| compound | symmetry | system | method | computed smallest direct gap [eV] | measured |
|---|---|---|---|---|---|
| InTe | P63/mmc | sheet, 2 layers | PBEsol | 1.050 | InTe (P63/mmc): band gap = 2.1 eV (film, 1 layer, scanning tunnelling spectroscopy) |
| monoclinic InGaO3 | C2/m | (100) surface, 6.4 Å film | PBE+D3(BJ) | 1.989 | bulk InGaO3 (β-Ga2O3 type, C2/m): band gap = 3.3 eV (approximate) |
| InAl2P3 | - | (010) film, thickness ≈ 12 Å, indexed as {110} in the underlying cubic cell, Sb substituted for the outermost P | RPBE | 0.991 | - |
| trigonal Te | P3221 | (0001) surface, 11.9 Å film | PBEsol | 0.499 | bulk Te (P3121): band gap = 0.33 eV (0 K) |